Simulation summary

compound & symmetry & system & theory & remark & result & experiment \\
\hline
Ni6InSnBiSb & Pmm2 & - & DFT-PBE & - & density of states N(E) averaged over approximately EF ± 0.4 eV 0.536 states/eV per atom & - \\
Nb3TaC3 & R3m & neutral tantalum vacancy defect, (0001) biaxial strain ε = +1.5% (indexed on the ordered crystal's axes), 28 atoms per cell, elemental reference states & DFT-PBE & - & formation energy 4.3 eV & - \\
(110)-oriented ordered K0.5Rb0.5Au surface & Fm-3m & 5.8 Å thick film & DFT-PBE & - & average nearest-neighbour interatomic distance 3.368 Å; geometric slab thickness excluding atomic radii 3.525 Å; shortest interatomic distance 3.281 Å & - \\
Cu3Co2 & Immm & - & DFT-PBEsol & - & atomic volume 11 Å3/atom & - \\
In2Sc2YN5 & C2/m & - & DFT-PBE & doubtful: it includes the strain energy of another functional's geometry & enthalpy of formation -0.9 eV/atom & - \\
In5P4Sb & Cm & neutral In interstitial, 30-atom cell, from the pure elements & optB86b-vdW & doubtful: it includes the strain energy of another functional's geometry & formation energy 1.9 eV & - \\
Y2SiGeO7 & Cm & - & PBE0@PBE & - & calculated energy gap 7.1 eV & - \\
TaAlN2O & Cc & neutral aluminum vacancy defect, supercell size: 40 atoms & DFT-PBE & - & average outward relaxation of the first-neighbor shell around the defect 0.235 Å; largest displacement magnitude among host-lattice atoms 0.380 Å & - \\
NbYSi4 & C2 & tantalum on the niobium site, 1 out of 5 & DFT-PBEsol & - & substitution energy E_sub 0.3 eV & - \\
HfGe2SiO8 & Pm & - & DFT-PBE & - & calculated energy gap 1.5 eV & - \\
AlBN2 & - & two-dimensional crystal & revPBE & - & ionisation energy 5.5 eV & - \\
Al2CTe & R3m & - & DFT-PBEsol & - & lowest zone-center optical phonon frequency (negative if imaginary) 107.9 cm^-1 & - \\
ordered Sn0.25Ge0.75 & Fmm2 & neutral germanium vacancy defect (next to 3 Ge and 1 Sn), tin-rich, 32 atoms/cell & DFT-PBE & doubtful: it includes the strain energy of another functional's geometry & formation energy 1.2 eV & - \\
(100)-oriented AuNi2 surface & C2/m & 13.1 Å thick film & DFT (LDA) & - & work function φ 5.3 eV & - \\
Al3Ga2InN6 & P1 & - & DFT (LDA) & - & atomic volume 11 Å3/atom & - \\
ordered SnS0.5Se1.5 & Pm & two-dimensional crystal, 2-layer-thick film & PBEsol+D3 & - & calculated minimum direct band gap 0.778 eV & - \\
GaBP2 & R3m & silicon on the gallium site, +1% (0001) biaxial strain ({111} of the parent cubic lattice), 1 out of 7 replaced & optB88-vdW & - & calculated largest energy gap near the Fermi level 0.937 eV; calculated gap between the highest occupied and lowest unoccupied levels 0.000 eV & - \\
CuK5Sb2 & R-3m & tin on the antimony site, at a (0001) biaxial strain of +1.2% (ordered structure's axes), site fraction 1/8 & DFT-HSE06 & doubtful & calculated largest energy gap near the Fermi level 0.523 eV & - \\
Cu3TeS3Cl & Cm & neutral copper vacancy defect (site 1 of 2), (11-20) biaxial strain ε = +0.5%, 32-atom cell, relative to the pure elements & PET-MAD-S 1.6 (machine-learned potential) & - & formation energy 0.5 eV & - \\
ordered Sn0.5Si0.5S0.25Se1.75 & P1 & - & DFT-r2SCAN & doubtful & mh* (harmonic average over directions) 0.739 m₀ & - \\
GaCCl & P-3m1 & two-dimensional crystal, 1-layer-thick film & DFT (LDA) & - & density of states N(E) averaged over approximately EF ± 0.2 eV 0.120 states/eV per atom & - \\
GeSe2 & Fdd2 & - & LAK & doubtful & mh* (harmonic average over directions) 3.876 m₀ & - \\
TlCsClI & P4mm & - & MACE-MPA-0+D3(BJ) (machine-learned potential) & - & atomic volume 45 Å3/atom & - \\
Ca8P2SbAsI4 & P-1 & - & LAK & doubtful: it includes the strain energy of another functional's geometry & enthalpy of formation -1.6 eV/atom & - \\
TaPb2ScO6 & Amm2 & neutral oxygen self-interstitial, supercell size: 30 atoms & DFT-PBEsol & - & largest displacement magnitude among host-lattice atoms 0.743 Å & - \\
monoclinic HfO2 & P21/c & - & HSE06@PBE & - & calculated minimum direct band gap 5.902 eV & smallest direct gap 5.61 eV (monoclinic, powder, 300 K, diffuse reflectance) \\
ordered Ga0.4Al0.6P0.2Sb0.8 & Cm & neutral antimony-on-aluminum antisite defect (next to 3 P and 1 Sb), supercell size: 30 atoms & DFT-r2SCAN & - & average outward relaxation of the first-neighbor shell around the defect 0.241 Å; largest displacement magnitude among host-lattice atoms 0.334 Å & - \\
ordered SnSe0.5Te0.5 & R-3m & indium on the tin site, 1 out of 14 & DFT-PBEsol & - & substitution energy E_sub 0.2 eV & - \\
(100)-oriented Mo2CSi surface & Pmn2_1 & 8.9 Å thick film & DFT (LDA) & - & work function φ 4.8 eV & - \\
Hf2NiCu & Amm2 & (010) surface, 8.1 Å film & DFT-PBEsol & - & density of states N(E) averaged over approximately EF ± 0.2 eV 0.984 states/eV per atom & - \\
Ga4PN3 & P-43m & antimony on the nitrogen site, 1 out of 12 & DFT-PBEsol & doubtful: it includes the strain energy of another functional's geometry & substitution energy E_sub 2.1 eV & - \\
PbGe3SSe2Te & - & two-dimensional crystal & DFT-PBE & doubtful & electron affinity χ 3.2 eV & - \\